GGA-PBEsol run on CsKPdH4 (space group I-4m2), neutral hydrogen interstitial, 56-atom supercell (remark: doubtful) finished: theoretical widest gap near the Fermi level = 1.058 eV
HSE06 hybrid DFT run on In5Al2Sb7 (space group Cm), boron incorporated on the aluminum sublattice (site 1 of 2), 1 out of 6 finished: theoretical widest gap near the Fermi level = 0.357 eV, theoretical gap between filled and empty levels = 0.357 eV
GW (G0W0 from r²SCAN) run on La2Hf3O9 (space group I23), indium incorporated on the hafnium sublattice, 1 out of 6 (remark: doubtful) finished: theoretical widest gap near the Fermi level = 2.043 eV
DD-r²SCANH run on AgAlSnSe4 (space group I-4), tellurium incorporated on the selenium sublattice, 1 out of 20 finished: theoretical widest gap near the Fermi level = 2.310 eV, theoretical gap between filled and empty levels = 2.310 eV; vs measured: undoped AgAlSnSe4 (tetragonal): band gap 1.85 eV
HSE06 hybrid DFT run on Pb6SSe4Te (space group P1), neutral lead interstitial, 36-atom supercell finished: theoretical widest gap near the Fermi level = 0.377 eV, theoretical gap between filled and empty levels = 0.377 eV
LMBJ run on tetradymite-type Sb2SeTe2 (space group R-3m) finished: theoretical widest gap near the Fermi level = 0.294 eV, theoretical gap between filled and empty levels = 0.294 eV; vs measured: band gap 0.34 eV (296 K, optical transmission)
r²SCAN+rVV10 run on Mg2Ga3AlO8 (space group R3m), neutral oxygen-site vacancy (next to 2 Ga and 2 Mg), 28-atom supercell finished: theoretical widest gap near the Fermi level = 2.423 eV, theoretical gap between filled and empty levels = 2.423 eV
GGA-PBEsol run on MgZrIrIn (space group F-43m) finished: theoretical widest gap near the Fermi level = 0.756 eV, theoretical gap between filled and empty levels = 0.756 eV